{"formula": "MoTiN2", "sg": "P4/mmm, tetragonal", "xc": "rev-vdW-DF2", "volume [Å³/atom]": 9.9}
{"formula": "GeHfCSn", "sg": "R3m, rhombohedral", "xc": "GGA-PBEsol", "volume [Å³/atom]": 20.5}
{"formula": "tetragonal LaOCl", "sg": "P4/nmm, tetragonal", "case": "+1.5% biaxial strain parallel to (100)", "xc": "GGA-PBE", "volume [Å³/atom]": 20.2, "experiment": "unstrained LaOCl (P4/nmm): volume 19.47 Å³/atom (293 K, diffraction)"}
{"formula": "Li2H2AsCl", "sg": "Pmm2, orthorhombic", "xc": "PET-OMat-S (machine-learned potential)", "volume [Å³/atom]": 16.5}
{"formula": "TiIr2Al", "sg": "P4/mmm", "xc": "r2SCAN meta-GGA", "volume [Å³/atom]": 14.3}
{"formula": "GeSi5C5Sn", "sg": "P3m1, trigonal", "case": "-0.5% biaxial strain parallel to (0001)", "xc": "PET-OMat-S (machine-learned potential)", "volume [Å³/atom]": 12.7}
{"formula": "ordered Zn2Ge0.5Si0.5O4", "sg": "I-4, tetragonal", "case": "+3% [100] uniaxial strain", "xc": "MACE-MPA-0+D3(BJ) (machine-learned potential)", "volume [Å³/atom]": 12.0}
{"formula": "Mo3ReS4Se4", "sg": "P3m1, trigonal", "xc": "GFN1-xTB (tight binding)", "remark": "doubtful: it relaxed to a cell whose proportions differ from the given one's by over 8%", "volume [Å³/atom]": 18.7}
{"formula": "ordered Hf0.75Zr0.25O2", "sg": "P-4m2, tetragonal", "case": "-0.8% biaxial strain parallel to (100)", "xc": "GGA-PBEsol", "volume [Å³/atom]": 10.8}
{"formula": "RuNiSi4", "sg": "R-3m, rhombohedral", "xc": "PET-OMat-S (machine-learned potential)", "volume [Å³/atom]": 14.3}
{"formula": "Ta3NbC4", "sg": "Cmmm", "xc": "GGA-PBE", "volume [Å³/atom]": 11.2}
{"formula": "Mg3FeSi2O8", "sg": "Pmc21, orthorhombic", "case": "+2.25% [010] uniaxial strain", "xc": "r2SCAN meta-GGA", "volume [Å³/atom]": 10.6}
{"formula": "GeScBiTe4", "sg": "Cccm, orthorhombic", "xc": "r2SCAN meta-GGA", "volume [Å³/atom]": 31.6}
{"formula": "ordered W0.875Mo0.125", "sg": "P-4m2, tetragonal", "case": "-3% [110] uniaxial strain", "xc": "PET-OMat-S (machine-learned potential)", "volume [Å³/atom]": 16.2}
{"formula": "FeCoPtNi5", "sg": "P4/mmm, tetragonal", "case": "-2.4% [110] uniaxial strain", "xc": "GGA-PBE", "volume [Å³/atom]": 11.5}
{"formula": "ordered Cd0.5Zn0.5Te", "sg": "P4/mmm, tetragonal", "xc": "GGA-PBEsol", "volume [Å³/atom]": 24.8}